Computed values

wurtzite ZnTe, substitutional Sn impurity at the Zn site (Sn_Zn), 1 in every 18 substituted
functional: PBEsol0
theoretical widest gap near the Fermi level: 1.892 eV
theoretical gap between filled and empty levels: 1.892 eV
expt.: ZnTe (P63mc): band gap = 2.3 eV (nanostructure, micro-photoluminescence of single nanowires at room temperature)

Sn2MnTe4 (C2/m)
functional: r2SCAN meta-GGA
remark: doubtful: it includes the strain energy of another functional's geometry
formation energy: -0.25 eV/atom

Ti2Pt3Zn2 (R-3m)
functional: r2SCAN+SOC
volume: 16.1 Å³/atom

BaMoSbO6 (P312), neutral interstitial O (O_i), 27-atom supercell
functional: r2SCAN meta-GGA
density of states within about 0.4 eV of the Fermi level: 0.108 states/eV per atom

ordered Mg0.5Zn0.5Na2SiSe4 (Amm2)
functional: vdW-DF-cx
remark: doubtful: it includes the strain energy of another functional's geometry
energy of mixing from MgNa2SiSe4 and ZnNa2SiSe4 in the I-42m structure: 1.957 meV/atom

Pd2Au2Bi (P4/mbm), (100) face, 14.5 Å thick film
functional: HSE06 hybrid DFT
density of states within about 0.2 eV of the Fermi level: 0.311 states/eV per atom

CuGa2AsSe2 (I-4m2), substitutional Ge impurity at the As site (Ge_As), 1 in every 9 substituted
functional: PET-OMAD-S (machine-learned potential)
substitution energy: 0.67 eV

Ti4CrPd3 (P4/mmm)
functional: r2SCAN meta-GGA
formation energy: -0.39 eV/atom

Ba3CaFe2O9 (P-3m1), neutral Ca-on-Ba antisite (site 1 of 2), 30-atom cell, from the pure elements
functional: GGA-PBEsol
formation energy: 0.47 eV

RbLiZnO2 (I-4m2), (100) face, 3.5 Å thick film
functional: SevenNet-l3i5 (machine-learned potential)
surface energy: 0.41 J/m2

Pd7Cu5 (C2/m), (100) face, 7.2 Å thick film
functional: vdW-DF-cx
remark: doubtful: it includes the strain energy of another functional's geometry
surface energy: 2.07 J/m2

fcc Zr, substitutional Hf impurity (Hf_Zr), 1 in every 27 substituted
functional: r2SCAN meta-GGA
density of states within about 0.4 eV of the Fermi level: 1.397 states/eV per atom

VZn3Ga3 (R-3m)
functional: GAM
density of states within about 0.4 eV of the Fermi level: 0.315 states/eV per atom

Cu2CdSnSSe3 (Cm), I substituting for Se (site 2 of 2), 1 in 12
functional: GGA-PBEsol
theoretical gap between filled and empty levels: 0.000 eV

ScHfTaO6 (P42nm), (100) surface, 9.6 Å film
functional: r2SCAN+D3(BJ)-ATM
electron affinity: 3.93 eV

AgPd3Au2Sn8 (Pm)
functional: PET-MAD-S 1.6 (machine-learned potential)
transverse speed of sound in a polycrystal: 1.490 km/s
elastic Debye temperature: 177.3 K

BaAgBiS3 (P21/m), (001) face, 8.8 Å thick film
functional: HSE06 hybrid DFT
surface energy: 0.33 J/m2

Cs2Sn2O3 (R-3m), substitutional Ba impurity at the Cs site (Ba_Cs) (site 2 of 2), 12.5% Ba doping
functional: r2SCAN-L
theoretical widest gap near the Fermi level: 1.060 eV
theoretical gap between filled and empty levels: 0.000 eV

Ir3Zn2 (R-3m)
functional: optB88-vdW
density of states within about 0.2 eV of the Fermi level: 0.631 states/eV per atom

PtAgF6 (R-3), substitutional O impurity at the F site (O_F), 1 in every 24 substituted
functional: HSE06 hybrid DFT
density of states within about 0.4 eV of the Fermi level: 0.325 states/eV per atom

Ba3YHf2O9 (P-3m1)
functional: r2SCAN meta-GGA
lattice constant a: 6.018 Å
lattice constant c: 7.386 Å

Pd3Ni3GeSi2 (P31m), Sb substituting for Si, 1 in 6
functional: vdW-DF
remark: doubtful: it includes the strain energy of another functional's geometry
substitution energy: 1.17 eV

Sr2Ni3 (Immm), (100) face, 8.4 Å thick film
functional: HISS
remark: doubtful: it includes the strain energy of another functional's geometry
surface energy: 0.78 J/m2

MoOCl4 (I4), substitutional N impurity at the O site (N_O), 1 in every 4 substituted
functional: DD-r2SCANH
remark: doubtful: the cell's symmetry or starting geometry may have kept it from a lower structure
theoretical gap between filled and empty levels: 0.000 eV